First-principles data

Compound; Symmetry; System; Theory; Remark; Result; experiment
FeNi₅; P3̄m1; -2.4% [0001] uniaxial strain; PBE; -; mean transverse strain 0.614 %; -
TaRu3; R-3m; -; SCAN; doubtful: it includes the strain energy of another functional's geometry; energy relative to the Pm-3m structure 1.42 meV/atom; -
DyAl2; Fd-3m; -; WC; -; magnetic moment 1.6 μB/atom; saturation moment per atom 3.21 μB (C15)
InSbTe3; R3m; -; PBE+D3(BJ); -; volume 31 Å³/atom; -
BaPbSn₂O₆; Amm2; under biaxial strain of +0.5% in the (001) plane; HSE06; -; theoretical smallest direct gap 3.305 eV; -
Ti₂CoCu; P2₁/m; -; r2SCAN; -; density of states within about 0.2 eV of the Fermi level 0.988 states/eV per atom; -
ScGe2GaSe5; P3m1; -; r2SCAN; doubtful: it includes the strain energy of another functional's geometry; formation energy -0.7 eV/atom; -
Bi₂YScO₆; P3m1; -; r2SCAN; -; hole mass (harmonic mean over directions) 0.596 m_e; -
HgPbSTe; R3m; -; LDA; doubtful: it includes the strain energy of another functional's geometry; formation energy -0.3 eV/atom; -
berlinite AlPO4; P3121; -; LDA; -; electron effective mass 0.51 m_e; -
WZ InP; -; under biaxial strain of -1% in the (112̄0) plane; PBEsol; -; volume 25 Å³/atom; unstrained InP (F-43m): volume 25.03 Å³/atom (diffraction)
LaTiSbO₆; P312; -; r2SCAN; -; theoretical band gap 3.3 eV; -
In₂Au₂O₃S₃; C2; -; PBEsol; -; volume 18 Å³/atom; -
In₃GaTe₄; Cmmm; -; PET-MAD-S 1.6 (machine-learned potential); -; "shear modulus (Hill average) 17.90 GPa; Young's modulus (Hill average) 46.43 GPa; Poisson's ratio (Hill average) 0.297; longitudinal speed of sound in a polycrystal 3.067 km/s; transverse speed of sound in a polycrystal 1.649 km/s; elastic Debye temperature 178.1 K"; -
fluorite CaF₂; -; -; GW (G0W0@LDA); -; theoretical band gap 10.7 eV; band gap 11.8 eV
B2 ZrRu; Pm3̄m; -; PBEsol; -; density of states within about 0.2 eV of the Fermi level 0.298 states/eV per atom; -
SnSi₄Ge₅; Cm; -; PBEsol; -; volume 22 Å³/atom; -
In2BP2As; Imm2; -; PBE; without LO-TO splitting; highest zone-center phonon 679 cm-1; -
Al3B5Sb8; Imm2; -; LDA; -; volume 24 Å³/atom; -
AuSbBr₄; P2/m; external pressure of 1 GPa; HSE06; -; theoretical smallest direct gap 1.550 eV; -
CaHfMoO₆; F4̄3m; -; PET-MAD-S 1.6 (machine-learned potential); -; lowest optical phonon at the zone centre (negative if imaginary) -181.3 cm⁻¹; -
Li3Cd; Fm-3m; -; PBEsol; -; volume 18 Å³/atom; -
InB₂AlN₄; P4̄m2; -; LDA; -; volume 9 Å³/atom; -
TaNb₃Co₈; P4̄m2; under biaxial strain of -3% in the (001) plane; LDA; -; "lattice constant a 4.519 Å; lattice constant c 6.796 Å; density 11.14 g/cm³; mean distance to the nearest neighbour 2.391 Å; shortest distance from Ta to its first shell of neighbours 2.663 Å; longest distance from Ta to its first shell of neighbours 2.833 Å"; -
bcc Sn; Im-3m; -; PBEsol; -; "density of states within about 0.2 eV of the Fermi level 0.572 states/eV per atom; mean Fermi velocity 14.97 10⁵ m/s; energy relative to the P63/mmc structure -18.83 meV/atom"; -
Sm₂Fe₂In; P4/mbm; -; PBE; -; volume 22 Å³/atom; -
ZrIr₄Ga; F4̄3m; -; SevenNet-l3i5 (machine-learned potential); -; formation energy -0.4 eV/atom; -
Ba₂SnTiO₆; P4/mmm; Pmmm initial structure; SevenNet-l3i5+D3(BJ) (machine-learned potential); -; formation energy -2.7 eV/atom; -
CuVOTe; P4/nmm; -; PBE; -; "density of states within about 0.2 eV of the Fermi level 0.470 states/eV per atom; spin polarisation near the Fermi level 71.42 %; largest spin moment on one atom 1.824 μB"; -
MgY; P6̄m2; -; MEAM (force field); -; bulk modulus 39 GPa; MgY (Pm-3m): bulk modulus 42 GPa (Voigt average from measured stiffnesses)
Zr₂S₃Se; -; two-dimensional crystal, isotropic in-plane strain of +0.8%; PBEsol; -; electron affinity 5.8 eV; -
pyrite-type RuS₂; -; -; HSE06; -; theoretical band gap 1.6 eV; band gap 1.3 eV